| Crystal | Symmetry | System | Method | Remark | Result | experimental value |
|---|---|---|---|---|---|---|
| PbNb3S6(10-10) | P63/mcm, no. 193 | NbS2 termination above PbNbS2 | r2SCAN meta-GGA | - | specific surface energy 1.15 J m⁻² | - |
| ScAsS3 | Pnma, no. 62 | substitutional Mg on the Sc site (Mg_{Sc}), in the growth that favours it most | r²SCAN+rVV10 with HSE06 band edges | - | defect formation energy at mid-gap 0.72 eV | - |
| Cu2HgSiTe2S2 | C2, no. 5 | Te monovacancy (V_{Te}) | r²SCAN with HSE06 band edges | - | (0/-) thermodynamic transition level above the valence band edge 0.83 eV; (0/-) thermodynamic transition level below the conduction band edge 0.18 eV | - |
| tetragonal yttrium oxide fluoride(100) | - | a half-occupied layer of YOF termination above YOF, from the bulk band edges | HSE06 hybrid DFT | - | CBM depth below vacuum -0.28 eV | - |
| zinc-blende ZnS | - | S self-interstitial (S_{i}), in the growth that favours it most | r²SCAN with HSE06 band edges | - | charge-state +2 formation energy (EF at the VB maximum) 1.91 eV; charge-state +1 formation energy (EF at the VB maximum) 1.87 eV; charge-state 0 formation energy (EF at the VB maximum) 2.52 eV; charge-state -2 formation energy (EF at the VB maximum) 8.98 eV | - |
| SrMg2N2 | P-3m1, no. 164 | Mg monovacancy (V_{Mg}), in the growth that favours it most | r²SCAN with HSE06 band edges | - | charge-state +1 formation energy (EF at the VB maximum) 3.28 eV; charge-state -1 formation energy (EF at the VB maximum) 4.01 eV; charge-state -2 formation energy (EF at the VB maximum) 4.95 eV | - |
| hexagonal perovskite Ba5Ta4O15(01-11) | - | BaO2 termination above O, from the bulk band edges | HSE06 hybrid DFT | - | CBM depth below vacuum 2.09 eV | - |
| n = 2 Ruddlesden–Popper Sr3Ti2O7(110) | - | a half-occupied layer of O termination above Sr3Ti2O3, from the bulk band edges | HSE06 hybrid DFT | - | IP 6.74 eV | - |
| La6As5Te | C2/m | (131) surface, ending in La6As5Te over La | r²SCAN+rVV10 | - | workfunction 3.19 eV | - |
| Ba3Al3As5 | R-3c, no. 167 | As monovacancy (V_{As}), site 18e at 0.63 0 0.25 | r²SCAN+rVV10 with HSE06 band edges | further charges may be stable | (3+/2+) thermodynamic transition level above the valence band edge 0.03 eV; (3+/2+) thermodynamic transition level below the conduction band edge 1.92 eV; (2+/+) thermodynamic transition level above the valence band edge 0.05 eV; (2+/+) thermodynamic transition level below the conduction band edge 1.90 eV; (+/0) thermodynamic transition level above the valence band edge 1.37 eV; (+/0) thermodynamic transition level below the conduction band edge 0.58 eV | - |
| LiTbSe2 | R-3m | (10-17) surface, ending in half a plane of Li over Se, from the bulk band edges | r2SCAN meta-GGA | 4f levels left out | CBM depth below vacuum 3.31 eV | - |
| La14MgIn | P4/mmm | (001) surface, ending in La2MgIn over 4 La and, on the other side, ending in 4 La over 4 La and 4 La | r2SCAN meta-GGA | - | mean surface energy γ 0.71 J m⁻²; mean tensile surface stress τ (in-plane average) 0.5 N/m | - |
| Ba3TiS5 | I4/mcm, no. 140 | substitutional P on the S site (P_{S}), site 16l at 0.15 0.65 0.35 | HSE06 hybrid DFT | - | (2+/+) thermodynamic transition level above the valence band edge 0.26 eV; (2+/+) thermodynamic transition level below the conduction band edge 1.95 eV; (+/-) thermodynamic transition level above the valence band edge 1.06 eV; (+/-) thermodynamic transition level below the conduction band edge 1.15 eV | - |
| AgTaO3 | R-3c | interstitial Ta, in equilibrium with the phases into which the crystal would decompose | r²SCAN with HSE06 band edges | - | defect formation energy at mid-gap 6.34 eV | - |
| Ga0.923B0.077N | F-43m | random alloy | r2SCAN meta-GGA | - | mean nearest-neighbor Ga–N bond distance 1.94 Å; mean nearest-neighbor B–N bond distance 1.66 Å | - |
| Rh2TeO6(001) | P42/mnm, no. 136 | a half-occupied layer of TeO2 termination above RhO2 | r2SCAN meta-GGA | - | workfunction 5.48 eV | - |
| Sr7GeN6 | Pbcn, no. 60 | N monovacancy (V_{N}), site 8d at 0.04 0.4 0.36 | r²SCAN with HSE06 band edges | further charges may be stable | unpaired-spin count for q = +3 0.00; unpaired-spin count for q = +2 1; unpaired-spin count for q = +1 0.00 | - |
| Y5Zn4Al | P4/mmm | (110) surface, ending in Y5Zn4Al over Y5Zn4Al | r2SCAN meta-GGA | - | specific surface energy 1.18 J m⁻² | - |
| ordered Mg0.25Zn0.75S | P-43m, no. 215 | S monovacancy (V_{S}), in the growth that favours it most | r²SCAN with HSE06 band edges | - | defect formation energy at mid-gap 2.15 eV | - |
| wurtzite GaN | P63mc | Cd on Ga's site next to a vacancy of Ga | r2SCAN meta-GGA | Cd_Ga–v_Ga can rearrange into a lower defect | complex binding energy for (Cd_{Ga}–V_{Ga})′′ formed from Cd_{Ga}′ + V_{Ga}′ (energy cost of separating the pair) -0.25 eV; complex binding energy for (Cd_{Ga}–V_{Ga})′′′ formed from Cd_{Ga}′ + V_{Ga}′′ (energy cost of separating the pair) -0.56 eV | - |
| Ca2CrSbO6 | P21/c | (001) surface, ending in 2 O over CrSb and, on the other side, ending in Ca2O2 over 2 O | r²SCAN+U | - | mean surface energy γ 1.49 J m⁻²; energy of filled surface states above the top of the valence band 0.17 eV; depth of empty surface states below the conduction band minimum 0.93 eV; mean tensile surface stress τ (in-plane average) 1.7 N/m | - |
| Zr5C4O(0001) | R-3m, no. 166 | a half-occupied layer of O termination above Zr | r2SCAN meta-GGA | - | shift of the outer O atoms toward the vacuum, relative to the slab midplane -0.35 Å | - |
| BaB6 | Pm-3m | (100) surface, ending in half a plane of Ba over B | r2SCAN meta-GGA | - | workfunction 2.40 eV | work function = 3.4 eV ((100) face, 300 K, field-emission retarding potential) |
| ScInTe3 | Cmc21, no. 36 | substitutional Mg on the Sc site (Mg_{Sc}) | HSE06 hybrid DFT | - | (0/-) thermodynamic transition level above the valence band edge 0.03 eV; (0/-) thermodynamic transition level below the conduction band edge 1.13 eV | - |